First-principles data

Crystal & Symmetry & System & lab value & Functional & Remark & Volume per atom [Å3/atom] \\
\hline
InGa3As4 & I-42m & - & - & PBE0 & - & 24 \\
SrTa$_2$O$_6$ & C2/m & - & SrTa2O6 (Pnma): volume = 13.12 Å³/atom (diffraction) & hybrid DFT (HSE06) & - & 15 \\
NiAgIn4 & P4/mmm & - & - & r2SCAN-L & - & 22 \\
CdRuPdIn & F$\bar{4}$3m & - & - & HISS+SOC & - & 16 \\
TiNi$_5$Sb & P4/mmm & - & - & DFT-LDA & - & 13 \\
B$_2$Al$_5$As$_4$Sb$_3$ & R3m & - & - & LC-ωPBE & - & 22 \\
GaB2NAs2 & P3m1 & at 6 GPa & - & DFT (r2SCAN) & - & 13 \\
TaNi$_6$In & P$\bar{6}$m2 & - & - & PET-OMat-S (machine-learned potential) & - & 13 \\
CuPt-ordered Ga$_2$PAs & - & - & - & DFT-LDA & - & 21 \\
Rb$_3$In$_2$I$_5$ & C2/m & - & - & DFT (PBEsol) & - & 45 \\
Mg$_2$H$_2$O$_3$ & P$\bar{3}$m1 & uniaxial strain ε = -2% along [11$\bar{2}$0] & - & r2SCAN+D3(BJ)-ATM & - & 8 \\
CaMg$_2$CdO$_4$ & Cmmm & - & - & DFT (PBEsol) & - & 12 \\
HfW$_4$VN$_6$ & P3m1 & - & - & DFT (PBEsol) & not the ground state; doubtful & 10 \\
Mg$_3$CuNi$_2$In$_3$ & P$\bar{6}$2m & - & - & optPBE-vdW & - & 18 \\
B2 PdAl & Pm-3m & - & - & DFT-LDA & - & 14 \\
InAsO$_4$ & I4$_1$/a & - & - & DFT (PBEsol) & - & 11 \\
chalcopyrite MgGeP$_2$ & - & under an applied pressure of 1.5 GPa & - & LDA+SOC & - & 21 \\
Nb$_2$NiPt$_3$ & C2 & - & - & DFT (r2SCAN) & - & 15 \\
Rh$_2$CuPb & Fm$\bar{3}$m & - & - & PET-MAD-S 1.6 (machine-learned potential) & - & 15 \\
Nb$_2$Al & I4/mcm & - & - & mBEEF & - & 17 \\
cubic ReO3 & Pm-3m & at 3 GPa & ReO3 (Pm-3m) at ambient pressure: volume = 13.02 Å³/atom (diffraction) & hybrid DFT (HSE06) & - & 13 \\
ZrTa$_2$W & P4/mmm & - & - & DFT (PBEsol) & - & 18 \\
CdHg3Zn2Se6 & Cm & - & - & PET-OMAD-S (machine-learned potential) & - & 26 \\
Y$_6$WO$_{12}$ & R$\bar{3}$ & - & volume = 13.45 Å³/atom (diffraction) & HISS & - & 13 \\
Mg$_3$ZnSTe$_3$ & R3m & - & - & r2SCAN+D3(BJ)-ATM & - & 29 \\
YHfAs & P4/nmm & - & - & r2SCAN-L & - & 22 \\
hexagonal NbB$_2$ & - & (10$\bar{1}$0) in-plane biaxial strain of +1.6% & - & rev-vdW-DF2 & - & 10 \\
HfTaZrSi$_6$ & P2 & - & - & hybrid DFT (HSE06) & - & 16 \\
RbScTe$_2$ & R$\bar{3}$m & uniaxial strain ε = -0.5% along [1$\bar{1}$00] & - & PET-OMat-S (machine-learned potential) & - & 35 \\
α-Ta$_2$C & - & - & volume = 13.77 Å³/atom (293 K, diffraction) & DFT (r2SCAN) & - & 14 \\
CaSn$_2$ & Fd$\bar{3}$m & - & - & PET-MAD-S 1.6 (machine-learned potential) & - & 29 \\
Zr$_3$W$_2$AlC$_2$ & P3m1 & - & - & SCAN & - & 16 \\